DFT results

Q: What does PBE+SOC give for α-Ta?
A: The density of states within about 0.2 eV of the Fermi energy is 1.406 states/eV per atom and the avg. Fermi velocity v_F is 5.710 10⁵ m/s.

Q: What does SCAN give for ordered In₀.₅Ga₀.₅Se (P4/mmm) (+4.5% (001) biaxial strain)?
A: The density of states within about 0.2 eV of the Fermi energy is 0.365 states/eV per atom and the average in-plane stress (tensile positive) is 2.567 GPa.

Q: What does GGA-PBE give for SrTi2ZrO6 (R32)?
A: The density of states within about 0.2 eV of the Fermi energy is 0.422 states/eV per atom, the spin polarization ratio near the Fermi energy is 62.12 % and the maximum local spin moment is 0.519 μB.

Q: What does GFN1-xTB (tight binding) give for Si₃CGe₂ (P3m1) (+0.75% (0001) biaxial strain)?
A: The density of states within about 0.2 eV of the Fermi energy is 0.059 states/eV per atom, the strain energy is 0.918 meV/atom and the average in-plane stress (tensile positive) is 1.119 GPa.

Q: What does GGA-PBEsol give for CoPd2Au2Cu (Pm) (-2% biaxial strain in the (001) plane)?
A: The density of states within about 0.2 eV of the Fermi energy is 0.964 states/eV per atom, the spin polarization ratio near the Fermi energy is -61.77 % and the maximum local spin moment is 1.961 μB.

Task: estimate the WC result for YIr5 (P6/mmm).
Answer: density of states within about 0.2 eV of the Fermi energy 1.269 states/eV per atom

Task: estimate the PBE+D3(BJ) result for PbGeBi₂ (R3m) (remark: doubtful: it relaxed to a cell whose proportions differ from the given one's by over 8%).
Answer: density of states within about 0.2 eV of the Fermi energy 0.589 states/eV per atom and avg. Fermi velocity v_F 8.006 10⁵ m/s

Task: estimate the GGA-PBEsol result for ordered Hf₀.₆Zr₀.₄N (C2/m) (+1.5% (001) biaxial strain).
Answer: density of states within about 0.2 eV of the Fermi energy 0.338 states/eV per atom

Q: What does rev-vdW-DF2 give for GeMoCSn (R3m)?
A: The density of states within about 0.2 eV of the Fermi energy is 0.891 states/eV per atom and the avg. Fermi velocity v_F is 3.811 10⁵ m/s.

Q: What does GGA-PBE give for δ-ZrH2 (Fm-3m)?
A: The density of states within about 0.2 eV of the Fermi energy is 0.469 states/eV per atom and the avg. Fermi velocity v_F is 2.557 10⁵ m/s.

Q: What does GGA-PBEsol give for Cd₃Y (Fm3̄m)?
A: The density of states within about 0.2 eV of the Fermi energy is 0.340 states/eV per atom and the avg. Fermi velocity v_F is 8.217 10⁵ m/s.

Q: What does RPBE give for IrPdRuSi₆ (P3m1)?
A: The density of states within about 0.2 eV of the Fermi energy is 0.380 states/eV per atom.

Q: What does PBE+D3(BJ) give for ReMoS₂Se₂ (P6̄m2) (uniaxial strain ε = -1% along [11̄00])?
A: The density of states within about 0.2 eV of the Fermi energy is 0.366 states/eV per atom, the strain energy is 0.975 meV/atom and the stress along the uniaxial loading direction (positive for tension) is -1.758 GPa.

Q: What does PW91 give for ZrC (Fm3̄m) (same cell size and shape as TaC)?
A: The density of states within about 0.2 eV of the Fermi energy is 0.136 states/eV per atom.

Q: What does GGA-PBE give for Ni₃Mn (Pmmm) (remark: doubtful)?
A: The density of states within about 0.2 eV of the Fermi energy is 1.208 states/eV per atom.

Q: What does GGA-PBEsol give for Ta₃Ge₂Si₄ (Fmm2)?
A: The density of states within about 0.2 eV of the Fermi energy is 0.267 states/eV per atom.

Q: What does GGA-PBEsol give for VSnGe₂ (P4̄m2)?
A: The density of states within about 0.2 eV of the Fermi energy is 0.724 states/eV per atom, the spin polarization ratio near the Fermi energy is 78.77 % and the maximum local spin moment is 0.954 μB.

Q: What does GGA-PBEsol give for CuCaP (P6₃/mmc) (-1% (0001) biaxial strain)?
A: The density of states within about 0.2 eV of the Fermi energy is 0.188 states/eV per atom and the strain energy is 2.843 meV/atom.

Q: What does GGA-PBE give for Pb₄Ta₃Zr₃ (Amm2)?
A: The density of states within about 0.2 eV of the Fermi energy is 0.545 states/eV per atom.

Q: What does r2SCAN meta-GGA give for LuLaMgGe₂ (Cmmm)?
A: The density of states within about 0.2 eV of the Fermi energy is 0.250 states/eV per atom.

Task: estimate the DFT-LDA result for CuIn2 (Fm-3m).
Answer: density of states within about 0.2 eV of the Fermi energy 0.322 states/eV per atom and avg. Fermi velocity v_F 12.95 10⁵ m/s

Q: What does r2SCAN meta-GGA give for γ′-AlNi₃ (Pm3̄m)?
A: The density of states within about 0.2 eV of the Fermi energy is 0.576 states/eV per atom, the avg. Fermi velocity v_F is 3.177 10⁵ m/s, the spin polarization ratio near the Fermi energy is -62.66 % and the maximum local spin moment is 0.330 μB.
As measured, it has an ordered moment of 0.075 μB (cubic Cu3Au type (L1_2), for Ni, magnetisation).

Q: What does DFT-LDA give for NbIrCoNi (Pmmm)?
A: The density of states within about 0.2 eV of the Fermi energy is 0.791 states/eV per atom, the avg. Fermi velocity v_F is 2.634 10⁵ m/s, the spin polarization ratio near the Fermi energy is -20.46 % and the maximum local spin moment is 0.294 μB.

Q: What does GGA-PBE give for Pt₆FeMn (P4/mmm) (+2% (001) biaxial strain)?
A: The density of states within about 0.2 eV of the Fermi energy is 0.840 states/eV per atom, the spin polarization ratio near the Fermi energy is 2.34 %, the maximum local spin moment is 3.849 μB, the strain energy is 9.421 meV/atom and the average in-plane stress (tensile positive) is 4.798 GPa.